Computed values

B2 LuIr (space group Pm-3m)
functional: r2SCAN
B$_{0}$: 160 GPa

F4 Li1 O1 W1 (space group P4/n)
functional: r²SCAN+U
B$_{0}$: 28 GPa

Ba4Sn3SbO12 (space group Im-3m)
functional: PBEsol
B$_{0}$: 146 GPa

Hf2 O9 V2 (space group Cmce)
functional: r²SCAN+U
B$_{0}$: 126 GPa

La2Pd4Al5 (space group Fmmm)
functional: r2SCAN
B$_{0}$: 104 GPa

Pt3Bi2S2 (space group I213)
functional: r2SCAN
B$_{0}$: 82 GPa

Zr6SiB11 (space group P-62m)
functional: r2SCAN
B$_{0}$: 229 GPa

Ta4Ru3 (space group R-3m)
functional: PBEsol
B$_{0}$: 253 GPa

C2 Hf1 Ta1 (space group R-3m)
functional: r2SCAN
B$_{0}$: 294 GPa

AlF3 (space group Cmcm)
functional: r2SCAN
B$_{0}$: 50 GPa
measured: AlF3 (R-3c): bulk modulus = 53.06 GPa (powder, 295 K, diamond-anvil X-ray diffraction)

Ba2Ge2Te5 (space group Pna21)
functional: r²SCAN+rVV10
B$_{0}$: 30 GPa

Be2 Se1 Te1 (space group I-42d)
functional: r²SCAN+rVV10
B$_{0}$: 70 GPa

dysprosium disilicate (Dy$_{2}$Si$_{2}$O$_{7}$) (space group P-1)
functional: r2SCAN
B$_{0}$: 141 GPa

Cu1 In1 Mg2 (space group P4/mmm)
functional: PBEsol
B$_{0}$: 56 GPa

Al3 Be2 Mn2 Rh5 Se16 (space group P2)
functional: r2SCAN
B$_{0}$: 86 GPa

Br1 F25 Ge1 In4 P4 (space group P1)
functional: r2SCAN
B$_{0}$: 10 GPa